Calculated properties

Compound & Symmetry & Case & Theory & Remark & Result & measured \\
\hline
alpha-GeTe & R3m, no. 160 & - & r2SCAN & without LO-TO splitting & highest phonon wavenumber at q = 0 (without LO–TO splitting) 158 cm^-1 & highest zone-centre phonon = 122 cm⁻¹ (rhombohedral, A1 mode, Raman) \\
Ti2Al & P63/mmc & - & r2SCAN & - & formation energy -0.35 eV atom⁻¹ & - \\
monoclinic AgCNS & - & +4.5% shear, axes [010] and [100] & optB86b-vdW & doubtful: it relaxed to a cell whose proportions differ from the given one's by over 8% & strain energy 1.783 meV/atom; shear stress τ 0.723 GPa & - \\
Cu4S3O & I-42m, no. 121 & - & TPSS & - & mean density of states in a window of roughly ±0.2 eV centred on EF 0.426 states/eV per atom & - \\
NaLi2VO4 & I-42m, no. 121 & - & MS2 & - & calculated energy gap 4.06 eV & - \\
Na5CuSb2 & R-3m & - & PBEsol & - & elastic stiffness c13 5.94 GPa; elastic stiffness c33 58.72 GPa; elastic stiffness c44 1.05 GPa; ν_VRH 0.373 & - \\
Cs4HCl2Br & P2/m, no. 10 & - & PET-OMAD-S+D3(BJ) (machine-learned potential) & - & wavenumber of the lowest-lying optical phonon at the Brillouin zone centre (negative if imaginary) 25.64 cm^-1 & - \\
GdTeSe2O & P4/nmm, no. 129 & in the unit cell of LaTeSe2O & HSE06 & - & calculated energy gap 0.00 eV & - \\
Rb2KTeH & P4/mmm, no. 123 & - & PBEsol & - & wavenumber of the lowest-lying optical phonon at the Brillouin zone centre (negative if imaginary) 42.81 cm^-1; mean electronic dielectric constant ε∞ 4.019; mean long-wavelength refractive index 2.005; birefringence Δn (ne − no) -0.012 & - \\
Hg4CdSe2Te3 & Imm2 & -1% biaxial strain in the (010) plane & r2SCAN & - & average volume per atom 32.6 Å³ per atom & - \\
Pt3SeS5 & P3m1, no. 156 & - & rVV10 & - & elastic stiffness c44 26.98 GPa; ν_VRH 0.231 & - \\
PtGaSi & F-43m, no. 216 & - & PET-MAD-S 1.6 (machine-learned potential) & - & wavenumber of the lowest-lying optical phonon at the Brillouin zone centre (negative if imaginary) 188.1 cm^-1 & - \\
CdI2-type SiS2 & P-3m1, no. 164 & - & PET-OMAD-S+D3(BJ) (machine-learned potential) & without LO-TO splitting & highest phonon wavenumber at q = 0 (without LO–TO splitting) 578 cm^-1 & SiS2 (bulk chain structure of edge-sharing tetrahedra, Ibam): highest zone-centre phonon = 630 cm⁻¹ (Raman) \\
27R-SiC & R3m & -1.6% biaxial strain in the (0001) plane & r2SCAN & - & strain energy 10.72 meV/atom; ⟨σ∥⟩ (tension positive) -10.71 GPa & - \\
Li3Hf2ZrSe6 & P-31m, no. 162 & - & PBEsol & - & formation energy -1.36 eV atom⁻¹ & - \\
Ca2NiPtGa & Imm2, no. 44 & - & PBEsol & - & average volume per atom 19.7 Å³ per atom & - \\
NaGaGeSeS3 & P1, no. 1 & - & HSE06 & - & average volume per atom 25.4 Å³ per atom & - \\
Ba2BN2Br & R-3m, no. 166 & - & PBEsol & without LO-TO splitting & highest phonon wavenumber at q = 0 (without LO–TO splitting) 1715 cm^-1 & - \\
AgCuBr6 & P312, no. 149 & - & r2SCAN & doubtful & crystal density 5.283 g/cm³ & - \\
BeO & F-43m & +1% biaxial strain in the (110) plane & PBEsol & - & calculated energy gap 6.65 eV & unstrained BeO (wurtzite, P63mc): band gap = 10.6 eV \\
Hf4N & Pm-3m, no. 221 & -1.5% strain applied along the [001] axis & PBEsol & - & mean density of states in a window of roughly ±0.2 eV centred on EF 0.845 states/eV per atom; strain energy 2.452 meV/atom; uniaxial stress σ (positive in tension) -3.051 GPa & - \\
Ca2SiSe4 & Ama2, no. 40 & - & PBEsol & - & bulk modulus K 36 GPa & - \\
BaHgSbH & P4/nmm, no. 129 & - & PBEsol & - & formation energy -0.55 eV atom⁻¹ & - \\
Cs2NaLiSe2 & P-4m2, no. 115 & - & TM & - & average volume per atom 30.5 Å³ per atom & - \\